We ran DFT-HSE06 on greenockite (CdS) and found that its lattice parameter a is 4.170 Å, its c-axis length is 6.774 Å, its mass per unit volume is 4.705 g/cm³, its nearest-neighbor distance averaged over all atoms is 2.547 Å, its minimum first-shell distance around S is 2.547 Å and its d_max from S to its first coordination shell is 2.554 Å. As measured, it has a = 4.136, c = 6.713 Å (hexagonal) and a density of 4.82 g/cm³ (hexagonal, 298 K).

We ran DFT-r2SCAN on trirutile MgBi2O6 (under biaxial strain of +0.5% in the (001) plane) and found that its lattice parameter a is 4.867 Å, its c-axis length is 9.728 Å, its mass per unit volume is 7.758 g/cm³, its nearest-neighbor distance averaged over all atoms is 2.091 Å, its minimum first-shell distance around O is 2.087 Å and its d_max from O to its first coordination shell is 2.115 Å. Experimentally, unstrained MgBi2O6 (P42/mnm) has a = 4.826, c = 9.719 Å (powder).

When L12-ordered CoPt3 is calculated with DFT-r2SCAN, the lattice parameter a is 3.871 Å, the mass per unit volume is 18.45 g/cm³, the nearest-neighbor distance averaged over all atoms is 2.737 Å, the minimum first-shell distance around Pt is 2.737 Å and the d_max from Pt to its first coordination shell is 2.737 Å. As measured, it has a = 3.831 Å (Cu3Au (L1_2) type, ordered at 700 C).

We ran DFT-r2SCAN on BeMgCd2Te4 in P-42m (+0.8% biaxial strain in the (001) plane) and found that its lattice parameter a is 6.374 Å, its c-axis length is 6.209 Å, its mass per unit volume is 5.059 g/cm³, its nearest-neighbor distance averaged over all atoms is 2.623 Å, its minimum first-shell distance around Te is 2.503 Å and its d_max from Te to its first coordination shell is 2.835 Å.

We ran DFT-r2SCAN on NaH3N3C3O3Cl in R3m and found that its lattice parameter a is 8.060 Å, its c-axis length is 10.05 Å, its mass per unit volume is 1.651 g/cm³, its nearest-neighbor distance averaged over all atoms is 1.283 Å, its minimum first-shell distance around N is 1.028 Å and its d_max from N to its first coordination shell is 1.028 Å.

When In3GaSeS3 in No. 6 (under biaxial strain of -2% in the (001) plane) is calculated with DFT-HSE06, the lattice parameter a is 4.975 Å, the unit-cell parameter b is 3.835 Å, the c-axis length is 10.43 Å, the mass per unit volume is 4.920 g/cm³, the nearest-neighbor distance averaged over all atoms is 2.472 Å and the minimum first-shell distance around Ga is 2.333 Å.

We ran DFT-r2SCAN on wurtzite CdSe in P63mc (at 1 GPa) and found that its lattice parameter a is 4.316 Å, its c-axis length is 7.042 Å, its mass per unit volume is 5.595 g/cm³, its nearest-neighbor distance averaged over all atoms is 2.641 Å, its minimum first-shell distance around Se is 2.641 Å and its d_max from Se to its first coordination shell is 2.646 Å. In the lab, CdSe (P63mc) at ambient pressure shows a = 6.05 Å. In the lab, CdSe (cadmoselite, wurtzite type, P63mc) at ambient pressure shows a density of 5.66 g/cm³ (X-ray density).

We ran DFT-r2SCAN on IrGe2 in No. 58 and found that its lattice parameter a is 5.868 Å, its unit-cell parameter b is 6.038 Å, its c-axis length is 2.902 Å, its mass per unit volume is 10.90 g/cm³ and its nearest-neighbor distance averaged over all atoms is 2.493 Å.

We ran DFT-r2SCAN on Sr2TaNbO7 in No. 8 and found that its lattice parameter a is 6.897 Å, its unit-cell parameter b is 10.31 Å, its c-axis length is 5.639 Å, its mass per unit volume is 4.751 g/cm³, its nearest-neighbor distance averaged over all atoms is 1.965 Å and its β (conventional cell) is 102.1 deg.

When Ca2ZrGeN4 in No. 10 (at 4 GPa) is calculated with DFT-HSE06, the lattice parameter a is 5.590 Å, the unit-cell parameter b is 3.153 Å, the c-axis length is 5.835 Å, the mass per unit volume is 5.155 g/cm³, the nearest-neighbor distance averaged over all atoms is 2.197 Å and the average nearest-neighbor distance at the 6-coordinate Ge site is 2.152 Å.

When Na4OBrI in No. 107 is calculated with DFT-HSE06, the lattice parameter a is 4.582 Å, the c-axis length is 15.58 Å, the mass per unit volume is 3.197 g/cm³ and the nearest-neighbor distance averaged over all atoms is 2.521 Å.

We ran DFT-r2SCAN on Hg3SSe2 in P3m1 (at 4 GPa) and found that its lattice parameter a is 4.212 Å, its c-axis length is 20.76 Å, its mass per unit volume is 8.244 g/cm³, its nearest-neighbor distance averaged over all atoms is 2.575 Å, its minimum first-shell distance around Hg is 2.516 Å and its d_max from Hg to its first coordination shell is 2.635 Å.

We ran DFT-r2SCAN on Ta2MoPd in No. 123 and found that its lattice parameter a is 3.251 Å, its c-axis length is 6.276 Å, its mass per unit volume is 14.12 g/cm³ and its nearest-neighbor distance averaged over all atoms is 2.764 Å.

We ran DFT-HSE06 on ZnTe in P63mc (at 2 GPa) and found that its lattice parameter a is 4.286 Å, its c-axis length is 21.06 Å, its mass per unit volume is 5.740 g/cm³, its nearest-neighbor distance averaged over all atoms is 2.626 Å, its minimum first-shell distance around Te is 2.625 Å and its d_max from Te to its first coordination shell is 2.635 Å. Experimentally, ZnTe (F-43m) at ambient pressure has a density of 5.7 g/cm³ (300 K).

We ran DFT-r2SCAN on SnSi2 in No. 119 (under biaxial strain of +2% in the (001) plane) and found that its lattice parameter a is 4.190 Å, its c-axis length is 17.23 Å, its mass per unit volume is 3.841 g/cm³, its nearest-neighbor distance averaged over all atoms is 2.515 Å, its minimum first-shell distance around Si is 2.443 Å and its d_max from Si to its first coordination shell is 2.595 Å.

We ran DFT-HSE06 on AgInGa4S4Se4 in No. 111 and found that its lattice parameter a is 5.388 Å, its c-axis length is 11.82 Å, its mass per unit volume is 4.575 g/cm³, its nearest-neighbor distance averaged over all atoms is 2.401 Å, its minimum first-shell distance around In is 2.477 Å and its d_max from In to its first coordination shell is 2.477 Å.

We ran DFT-r2SCAN on cubic GaSb (at 1.5 GPa) and found that its lattice parameter a is 6.080 Å, its mass per unit volume is 5.659 g/cm³, its nearest-neighbor distance averaged over all atoms is 2.633 Å, its minimum first-shell distance around Ga is 2.633 Å, its d_max from Ga to its first coordination shell is 2.633 Å and its change in cell volume is -2.587 %. As measured, GaSb (F-43m) at ambient pressure has a = 6.096 Å (300 K) and a density of 5.6137 g/cm³ (single crystal, 298 K).

When ordered InSb0.75P0.25 in No. 8 (+1% strain applied along the [001] axis) is calculated with DFT-r2SCAN, the lattice parameter a is 16.78 Å, the unit-cell parameter b is 4.501 Å, the c-axis length is 7.879 Å, the mass per unit volume is 5.405 g/cm³, the nearest-neighbor distance averaged over all atoms is 2.710 Å and the minimum first-shell distance around Sb is 2.787 Å.

When Mg2AuAg in No. 225 (starting from the Fm-3m structure) is calculated with DFT-r2SCAN, the lattice parameter a is 6.560 Å, the mass per unit volume is 8.316 g/cm³, the nearest-neighbor distance averaged over all atoms is 2.841 Å and the shortest interatomic distance involving Au is 2.841 Å.

When Mo2RuRh3Si2 in No. 107 (-1.6% strain applied along the [110] axis) is calculated with DFT-r2SCAN, the lattice parameter a is 3.917 Å, the c-axis length is 13.94 Å, the mass per unit volume is 10.22 g/cm³, the nearest-neighbor distance averaged over all atoms is 2.520 Å, the minimum first-shell distance around Ru is 2.440 Å and the d_max from Ru to its first coordination shell is 2.440 Å.

When Y2CN2O2 in No. 164 (under biaxial strain of +3% in the (0001) plane) is calculated with DFT-r2SCAN, the lattice parameter a is 3.818 Å, the c-axis length is 8.016 Å, the mass per unit volume is 4.100 g/cm³, the nearest-neighbor distance averaged over all atoms is 1.811 Å, the minimum first-shell distance around C is 1.231 Å and the d_max from C to its first coordination shell is 1.231 Å.

When C15 NdIr2 is calculated with DFT-PBEsol, the lattice parameter a is 7.530 Å, the mass per unit volume is 16.45 g/cm³ and the nearest-neighbor distance averaged over all atoms is 2.816 Å. In the lab, it shows a = 7.605 Å (C15 Cu2Mg type).

We ran DFT-r2SCAN on MgZr3Pt2PdAl2 in No. 38 (remark: doubtful: the k-mesh, or the interpolation on it, may be too coarse) and found that its lattice parameter a is 3.541 Å, its unit-cell parameter b is 12.62 Å and its c-axis length is 7.283 Å.

When ScCo2In in Cmmm is calculated with DFT-r2SCAN, the lattice parameter a is 6.003 Å, the unit-cell parameter b is 6.005 Å, the c-axis length is 3.240 Å, the mass per unit volume is 7.896 g/cm³, the nearest-neighbor distance averaged over all atoms is 2.670 Å and the mean nearest-neighbour (NN) distance of indium for a coordination number of 14 is 2.846 Å.